Compound	Symmetry	System	Theory	Remark	Result	lab value
sodium zirconate (Na2ZrO3)	C2/c, #15	-	PBEsol	without LO-TO splitting	highest Γ-point phonon frequency 707 cm-1	-
hexagonal lithium phosphide	-	-	PBEsol	-	calculated E_g^dir 2.051 eV	-
AuGaTe2	P1	-0.5% biaxial strain in the (001) plane	r2SCAN+D3(BJ)	-	atomic volume 29 Å³/atom	-
Cd6S5Se	C222, #21	-	PET-OMat-S+D3(BJ) (machine-learned potential)	-	ΔE_f -0.7 eV per atom	-
Pt2ZrHfS8	C2/m, #12	-	r2SCAN+D3(BJ)	-	atomic volume 21 Å³/atom	-
B1 aluminum nitride	-	-	PBEsol	without LO-TO splitting	highest Γ-point phonon frequency 466 cm-1	AlN (F-43m): highest zone-centre phonon = 646 cm⁻¹ (film, infrared spectroscopic ellipsometry)
Zn3BeS2Se2	Cmm2, #35	ε_biax = -0.5% in the (001) plane	r2SCAN	without LO-TO splitting	highest Γ-point phonon frequency 471 cm-1	-
CsNa2P	Pmmn	-	AM05	-	hole effective mass m_h* harmonically averaged over directions 1.180 m0; modulus of rigidity (Hill average) 8.01 GPa; E_Hill 20.42 GPa; Poisson's ratio (Voigt–Reuss–Hill average) 0.275; polycrystalline longitudinal sound velocity 3.071 km s⁻¹	-
Hf2PbSrS4O2	Imm2, #44	-	PBEsol	doubtful	direction-averaged optical dielectric constant 8.113; n_∞ (orientational average) 2.848	-
CuAg2Pt3	P-3m1, #164	-	PET-MAD-S 1.6 (machine-learned potential)	without LO-TO splitting	highest Γ-point phonon frequency 236 cm-1	-
NbTaCa2O7	Cm, #8	-	PBEsol	-	bulk modulus K 93 GPa	-
CoNiZn2	P4/mmm	-	PET-OMat-S (machine-learned potential)	-	atomic volume 12 Å³/atom	-
Cd2Sc2C	R-3m, #166	-	PBEsol	-	elastic stiffness constant C33 124.5 GPa; elastic stiffness constant C44 28.24 GPa; direction-averaged Drude plasma frequency 4.104 eV; intraband plasma frequency ω_p (E ∥ ab) 4.497 eV; bare c-axis plasma frequency ω_p,c 3.177 eV; direction-averaged ρλ 14.73 10⁻¹⁶ Ω m²	-
BaMgAsBr	P4/nmm	-	MS2	-	calculated E_g^dir 1.629 eV	-
SnCu4Au	F-43m, #216	-	vdW-DF-cx	-	calculated band gap E_g 0.0 eV	-
B5N2SbPAs	Cm, #8	-	SevenNet-l3i5 (machine-learned potential)	doubtful: it relaxed to a cell whose proportions differ from the given one's by over 8%	ΔE_f 0.1 eV per atom	-
AlGa2Pt2	P-3m1, #164	-	r2SCAN	-	atomic volume 16 Å³/atom	-
Ni2FeTe4	C2/m, #12	-	r2SCAN	-	lattice parameter a 12.48 Å; unit-cell edge length b 3.898 Å; c-axis lattice parameter 6.635 Å; crystallographic density D_x 8.130 g/cm^3; mean NN distance 2.560 Å; angle between the a and c axes of the conventional cell 120.1 degrees	-
SnCdCuAgS4	I-4, #82	-	PET-MAD-S 1.6+D3(BJ) (machine-learned potential)	-	elastic stiffness constant C44 24.16 GPa; Poisson's ratio (Voigt–Reuss–Hill average) 0.385; polycrystalline longitudinal sound velocity 4.182 km s⁻¹; transverse elastic wave velocity in the polycrystal 1.810 km s⁻¹; elastic Debye temperature θ_D 215.9 K	-
Mn2CaNAs	Cmcm, #63	-	PET-OMat-S (machine-learned potential)	not the ground state	bulk modulus K 118 GPa	-
BiTlMg	F-43m, #216	-	TM	-	ΔE_f -0.1 eV per atom	-
Cd2NF	I41/amd, #141	-	LDA	-	density of electronic states g(E) within roughly 0.2 eV on either side of the Fermi level 0.105 states/eV per atom	-
ZnCuHfMg	F-43m, #216	-	HSE06	-	density of electronic states g(E) within roughly 0.2 eV on either side of the Fermi level 0.325 states/eV per atom; mean carrier speed at the Fermi energy 7.918 10⁵ m/s	-
chromium diphosphide (CrP2)	P63/mmc, #194	-	HSE06	-	electron band mass 0.61 m0	-